DFT results

CdPbSeTe (R3m, no. 160) (+3% uniaxial strain along [11-20]) was studied in SevenNet-0 (machine-learned potential), where its volume per atom equals 29.4 Å^3/atom.

Within SevenNet-l3i5 (machine-learned potential), LiMoN2 (R3m, no. 160) (-1% biaxial strain in the (10-10) plane) is found to have a volume per atom of 9.7 Å^3/atom.

Within PBE+D3(BJ), SSe3Ti2 (P3m1, no. 156) is found to have a volume per atom of 19.9 Å^3/atom.

Within SevenNet-0 (machine-learned potential), TiHf3C3N (R3m) (-1% biaxial strain in the (0001) plane) is found to have a volume per atom of 11.6 Å^3/atom.

cubic lanthanum aluminum oxide was studied in PBE+D3, where its volume per atom equals 11.0 Å^3/atom. In the lab, it shows a volume of 11.11 Å³/atom (diffraction).

MgZn5P (P4/mmm) was studied in PET-OMat-S (machine-learned potential), where its volume per atom equals 16.9 Å^3/atom.

Ge2HfSi2Ti3 (Pm, no. 6) (-2% uniaxial strain along [100]) was studied in PET-OMAD-S (machine-learned potential), where its volume per atom equals 15.5 Å^3/atom.

Fe3Ge (Fm-3m, no. 225) was studied in RPBE, where its volume per atom equals 12.2 Å^3/atom. As measured, Fe3Ge (P63/mmc) has a volume of 12.21 Å³/atom (diffraction).

Al2NiRh (P4/mmm, no. 123) (+2.4% uniaxial strain along [001]) was studied in DFT (PBE), where its volume per atom equals 12.9 Å^3/atom.

Within rigid-ion Morse (force field), GeO6SnZn2 (R3, no. 146) (+2% uniaxial strain along [0001]) is found to have a volume per atom of 10.6 Å^3/atom.

Within rVV10, Bi4GeTe7 (P-3m1, no. 164) (-2.25% uniaxial strain along [1-100]) is found to have a volume per atom of 34.5 Å^3/atom.

Al3BN4 (Pm, no. 6) was studied in DFT (PBE), where its volume per atom equals 9.4 Å^3/atom.

Within r2SCAN meta-GGA, L12 Ir3Sc (Pm-3m, no. 221) is found to have a volume per atom of 15.1 Å^3/atom.

potassium yttrium tetrafluoride (KYF4) (R-3m, no. 166) was studied in PET-MAD-S 1.6 (machine-learned potential), where its volume per atom equals 15.8 Å^3/atom. Experiment gives KYF4 (P32) a volume of 16.39 Å³/atom (293 K, diffraction).

Within DFT (PBEsol), anatase TiO2 (I41/amd) (+2% biaxial strain in the (001) plane) is found to have a volume per atom of 11.5 Å^3/atom. Measurements on unstrained TiO2 (I41/amd) find a volume of 11.37 Å³/atom (298 K, diffraction).

HfS2Se2Sn (Cm, no. 8) (+1.6% biaxial strain in the (001) plane) was studied in MACE-MPA-0 (machine-learned potential), where its volume per atom equals 26.4 Å^3/atom.

Within DFT (PBE), GeSi2 (C2/m, no. 12) is found to have a volume per atom of 21.5 Å^3/atom.

Within PBE+D3(BJ), PtSTe (Cm, no. 8) (Pm order with 50% unlike pairs) is found to have a volume per atom of 20.2 Å^3/atom.

VZr2Se6 (P-3m1) was studied in rev-vdW-DF2, where its volume per atom equals 23.2 Å^3/atom.

wurtzite InAs (P63mc) was studied in revPBE, where its volume per atom equals 30.1 Å^3/atom. Experiment gives InAs (F-43m) a volume of 27.79 Å³/atom (diffraction).

La2WTe6 (R-3) (at 1.5 GPa) was studied in DFT (PBEsol), where its volume per atom equals 29.8 Å^3/atom.

Within DFT (PBE), Cd4MgTe6Zn (Cm, no. 8) (+0.5% biaxial strain in the (001) plane) is found to have a volume per atom of 34.9 Å^3/atom.

Within DFT-LDA, rock-salt hafnium monocarbide is found to have a volume per atom of 12.0 Å^3/atom.

Within CHGNet 0.3.0 (machine-learned potential), In2LiRh (Fm-3m, no. 225) is found to have a volume per atom of 17.5 Å^3/atom.

zirconium germanate (ZrGeO4) (I-4m2, no. 119) (+3% biaxial strain in the (110) plane) was studied in rigid-ion Morse (force field) (remark: doubtful: it relaxed to a cell whose proportions differ from the given one's by over 8%), where its volume per atom equals 12.7 Å^3/atom. In the lab, unstrained ZrGeO4 (I41/a) shows a volume of 10.41 Å³/atom (diffraction).

Within PW91, double perovskite cesium silver indium bromide (Fm-3m, no. 225) (at 1.5 GPa) is found to have a volume per atom of 33.1 Å^3/atom.

Within DFT (PBEsol), InSi (Fm-3m, no. 225) is found to have a volume per atom of 21.3 Å^3/atom.

Within PET-MAD-S 1.6+D3(BJ) (machine-learned potential), Se3TeW2 (P-6m2, no. 187) (P3m1 order with 9% unlike pairs) is found to have a volume per atom of 21.9 Å^3/atom.

metallic rhodium (Rh) was studied in DFT (PBEsol), where its volume per atom equals 13.5 Å^3/atom. As measured, it has a volume of 13.75 Å³/atom (diffraction).

Within DFT (PBEsol), BrCs2I (P4/mmm, no. 123) is found to have a volume per atom of 42.1 Å^3/atom.

NbSe4W (P-6m2, no. 187) was studied in rev-vdW-DF2, where its volume per atom equals 21.2 Å^3/atom.

Within PET-OMat-S (machine-learned potential), ZrTa3Ge4 (Pmm2) (remark: doubtful: it relaxed to a cell whose proportions differ from the given one's by over 8%) is found to have a volume per atom of 17.7 Å^3/atom.